Formula & Space group & System & Functional & Remark & Result & experimental value \\
\hline
tetragonal Sn$_{6}$Ru$_{4}$Gd & I$\bar{4}$2m, tetragonal & - & PBE+U & - & net moment 0.00 μB/atom & - \\
tetragonal Ga$_{3}$As$_{2}$Sb & I$\bar{4}$m2, tetragonal & - & AM05 & - & lowest optical phonon at the zone centre (negative if imaginary) 55.28 cm⁻¹ & - \\
Ga$_{2}$SeS & - & 2D sheet, in-plane ε$_{xx}$ = ε$_{yy}$ = -1% & HSE03 & - & computed band gap 2.96 eV & - \\
orthorhombic ZnCdSSe & Pmm2, orthorhombic & under biaxial strain of +1% in the (010) plane & HSE06@PBE & - & computed smallest direct gap 1.756 eV & Cd0.5Zn0.5S0.5Se0.5 (wurtzite, P63mc): band gap = 2.45 eV (film, 300 K, optical transmission) \\
rhombohedral Be$_{2}$RbBO$_{3}$F$_{2}$ & R32, rhombohedral & under biaxial strain of -1.2% in the (0001) plane & PBEsol & - & strain normal to the (0001) plane 1.479 % & - \\
tetragonal ZrSiO$_{4}$ & I4$_{1}$md, tetragonal & - & rigid-ion Morse (force field) & - & volume 10.7 Å³/atom & ZrSiO4 (I41/amd): volume = 10.95 Å³/atom (diffraction) \\
rock-salt CsCl & Fm-3m & - & PET-OMat-S (machine-learned potential) & - & volume 44.4 Å³/atom & volume = 43.24 Å³/atom (diffraction) \\
Cd10SSe9 & Cm & - & optB88-vdW & - & mean electron mass 0.06 m_e & - \\
orthorhombic Ni$_{3}$CoB$_{2}$ & Fmm2, orthorhombic & - & PET-OMat-S (machine-learned potential) & - & volume 8.7 Å³/atom & - \\
monoclinic GeSi$_{2}$ & C2/m, monoclinic & +3% strain applied along the [100] axis & r2SCAN & - & hole mass (harmonic mean over directions) 0.188 m_e & - \\
Pd4GeSi & C2/m & -2.4% biaxial strain in the (001) plane & PBEsol & - & lattice constant a 7.025 Å; lattice constant b 3.842 Å; lattice constant c 7.329 Å; density 9.489 g/cm³; mean distance to the nearest neighbour 2.434 Å; shortest distance from Pd to its first shell of neighbours 2.415 Å & - \\
monoclinic GaB$_{3}$N$_{3}$As & Cm, monoclinic & - & HSE06@PBE & - & computed band gap 1.24 eV & - \\
shandite (Pb$_{2}$Ni$_{3}$S$_{2}$) & - & - & PBEsol & - & volume 17.1 Å³/atom & volume = 17.51 Å³/atom (diffraction) \\
Al2InGaO6 & R3 & at 6 GPa & GW (G0W0 from PBE) & - & computed smallest direct gap 5.653 eV & - \\
orthorhombic Zn$_{3}$In & Pmm2, orthorhombic & - & PBE & - & density of states within about 0.2 eV of the Fermi level 0.341 states/eV per atom; mean Fermi velocity 11.38 10⁵ m/s & - \\
trigonal Bi$_{3}$Te$_{2}$Se & P3m1, trigonal & under biaxial strain of -1.6% in the (0001) plane & PBE+D3(BJ) & doubtful: the gap is so narrow that the bands may be inverted & mean electron mass 0.11 m_e & - \\